- polycrystalline Cu containing 0.05% Nb (grain size 200 nm, Σ5(100) twist boundaries): PBE segregation energy in McLean's isotherm solute left in the grains 0.015 at%
- Ge–42% Si alloy with Ga and Sn concentrations of 10^20.35 and 10^20 cm⁻³ respectively, grown at 900 °C and a hydrogen partial pressure of 10^0 bar: VASP (PBEsol with hybrid band edges) log10 of the holes per cm³ 20.35, acceptor level 0.0228 eV, log10 of the solubility per cm³ 20.33, supersaturation 0.0131 eV
- tetragonal AcIrSi (I4₁md), (110) slab: r²SCAN work function 3.24 eV
- monoclinic HfZr₂ (Cm), (001) slab: r²SCAN surface energy 1.90 J/m2
- A15 Ta₃Sb, (211) slab: r2SCAN+rVV10 surface energy 2.36 J/m2
- MoC gate on 1.9 nm HfO₂ with a 0.7 nm SiO₂ interfacial layer, 3 N in the oxygen plane and 4 Al in the plane of contact: our DFT code (LDA) threshold voltage -0.493 V, log10 of the gate leakage -0.897 A/cm², effective work function 3.71 eV, work of separation 6.67 J/m²
- Zr3Cu4Ge4 (Immm), (121) surface: r²SCAN (remark: on (121), nearest to Cu) energy of NH3's fragments side by side in r2SCAN -1.73 eV
- rhombohedral PbZnF₆ (R3̄): optB86b-vdW net moment 0.00 μB/atom
- rhombohedral ScAlCO (R3̄m): r2SCANh energy of formation -1.95 eV/atom
- monoclinic NdThP₃Se (P2₁/m): PBEsol energy of formation -1.30 eV/atom
- BaPd5 (P6/mmm), interstitial H: PBEsol binding energy of one added H atom 0.44 eV, volume that one added H atom takes up 3.9 Å³, change of the cell's net moment with one H atom added 0.00 μB
- orthorhombic PrSmThAl₄ (Imm2): r²SCAN volume 25.9 Å³/atom
- CaGa2O4 (Cmcm): r²SCAN volume 10.3 Å³/atom; vs experiment: CaGa2O4 (P21/c): volume 13.29 Å³/atom (diffraction)
- KSrFe4As4 (P4/mmm), (001) surface: PET-MAD (on structures that it relaxed, not DFT) barrier to splitting gaseous N2 by a learned potential, which relaxed the structures 3.65 eV, barrier to splitting adsorbed N2 by a learned potential, which relaxed the structures 3.91 eV
- cubic Ca₆GaSbO₂ (Fm3̄m), (110) slab: r²SCAN work function 2.00 eV
- orthorhombic SrOsO₅ (Pbcm), (111) slab: band alignment in G0W0 (on r2SCAN's bands) ionisation energy by G0W0 at the most stable face 8.06 eV, electron affinity by G0W0 4.85 eV